Simulation summary

Crystal	Space group	System	Method	Remark	Result	experiment
Sn5Se2I6	C2/m	-	r2SCAN+rVV10	-	shear modulus 11 GPa; Young's modulus 28 GPa	-
Mn3Co4Ge6 (110) surface	Cmm2	-	r2SCAN	-	surface energy 1.28 J/m²	-
strontium orthotellurate (Sr3TeO6)	R-3	-	PBEsol	-	energy of formation -2.40 eV per atom	-
Bi12SnO20	I23	-	HSE06	-	net moment 0.00 μB per atom	-
stannite Cu2ZnSiTe4	I-42m	hydrogen in an interstitial position (H_{i})	the study of a defect in DD-RSH-CAM (with r2SCAN+rVV10's lattice and size correction)	-	defect's donor level by DD-RSH-CAM, below the conduction-band bottom 0.91 eV; defect's acceptor level by DD-RSH-CAM, above the valence-band top 0.47 eV; defect's deepest level by DD-RSH-CAM, from the nearer band edge 0.47 eV; formation energy of interstitial H⁺ at the valence-band top, from H2 gas, by DD-RSH-CAM 1.49 eV	-
Zr2Co2Pb (010) surface	Cmmm	-	BEEF-vdW, on RPBE's structures	-	adsorption energy of H by BEEF-vdW -0.83 eV	-
BaGeTeO6	P-6c2	-	DD-r2SCANH with spin-orbit coupling	-	excess of the least direct gap over the band gap by DD-r2SCANH 0.32 eV	-
Cu6TiVSe8 (111) surface	F-43m	-	r2SCAN	-	surface energy 0.51 J/m²	-
TiTaCu (001) surface	P4/nmm	-	r2SCAN	-	work function 4.43 eV	-
Gd(SO4)F	P21/c	-	r2SCAN	-	calculated band gap 4.44 eV	-
Ga11TiSe30	P1	-	r2SCAN+rVV10	-	shear modulus 14 GPa; Young's modulus 35 GPa	-
HgZn4S5	R3m	-	r2SCAN+rVV10	-	shear modulus 29 GPa; Young's modulus 76 GPa	-
Sr4MnPdO8	Cmmm	-	r2SCAN	the magnetic order is undecided	net moment 0.22 μB per atom	-
BaCu8P4	I4/m	-	r2SCAN	-	shear modulus 41 GPa; Young's modulus 109 GPa	-
Ca2NdNbO6	P2_1/c	-	r2SCAN	4f moments left out	net moment 0.00 μB per atom	-
Mg3RhIn (132) surface	Cmcm	-	r2SCAN	-	work function 3.91 eV	-
TlHf4S8	R-3m	-	r2SCAN+rVV10	-	volume 26.5 Å³ per atom	-
Y24Al7OsO48	Cm	-	PBE0	-	calculated band gap 2.71 eV	-
SrGe(BO3)2	R-3	-	r2SCAN	-	net moment 0.00 μB per atom	-
LiRu3Al4 (001) surface	Pmmm	-	LDA	-	work function 3.24 eV	-
UCrC2 (103) surface	Pnma	-	r2SCAN	-	work function 3.71 eV	-
CaZrN2	R-3m	-	r2SCAN	-	volume 13.3 Å³ per atom	-
PrScGe	I4/mmm	-	r2SCAN	4f moments left out	largest atomic moment 0.26 μB; magnetisation 0.15 T; size of the spin polarisation at Fermi level 52 %; lead of parallel spins over the best other order 14 meV per magnetic atom	saturation moment per atom = 0.7833 μB (polycrystal, 2 K, magnetization)
Cd3IrO6	R-3	-	r2SCAN	-	shear modulus 36 GPa; Young's modulus 99 GPa	-